Simulation summary

| formula | symmetry | system | measured | theory | remark | result |
|---|---|---|---|---|---|---|
| Ba2ScTaO6 | P4/mmm | - | Ba2ScTaO6 (Fm-3m): band gap = 4.66 eV (powder, diffuse reflectance) | HSE06 | - | computed band gap 4.47 eV |
| germanium phosphide | R-3m | - | GeP (C2/m): volume = 20.75 Å³/atom (90 K, diffraction) | rev-vdW-DF2 | - | volume 21.7 Å³ per atom |
| Cu2InBSe4 | I-4 | - | - | PBEsol | doubtful | mean electronic relative permittivity 11.56; long-wavelength refractive index (mean over directions) 3.400 |
| rhombohedral graphite (carbon) | R-3m | - | volume = 8.74 Å³/atom (diffraction) | vdW-DF-cx | - | volume 8.6 Å³ per atom |
| cadmium aluminate | P-42m | - | - | HSE06 | - | computed smallest direct gap 4.181 eV |
| Ag2CdSiSSe3 | Cm | +1% biaxial strain in the (001) plane | - | HSE12 | - | lowest optical phonon at the zone centre (negative if imaginary) 37.46 cm⁻¹ |
| Y2VAu3 | R-3m | - | - | r2SCAN | - | density 10.93 g/cm³; mean distance to the nearest neighbour 2.909 Å; lattice constant a 5.670 Å; lattice constant c 13.42 Å; mean distance from the Au site to its 12 nearest neighbours 3.047 Å |
| KNa2TlBr2Cl2 | P2/m | - | - | r2SCAN | doubtful | hole mass (harmonic mean over directions) 1.233 m_e |
| Y3Co2Zn | P4/mmm | - | - | LDA | - | net magnetic moment 0.00 μB per atom |
| Cs2K3LiF6 | C2 | - | - | PET-MAD-S 1.6 (machine-learned potential) | - | volume 20.5 Å³ per atom |
| Cd4Se2STe | Pm | - | - | mBEEF | - | formation energy -0.65 eV per atom |
| Ti3Ag4 | I4/mmm | - | - | r²SCAN+rVV10 | - | computed band gap 0.00 eV |